La2Rh7 (P63/mmc): theory against experiment

Volume
- expt.: 17.63 Å³/atom (diffraction)
- calculated, r2SCAN meta-GGA: 17.81 Å³/atom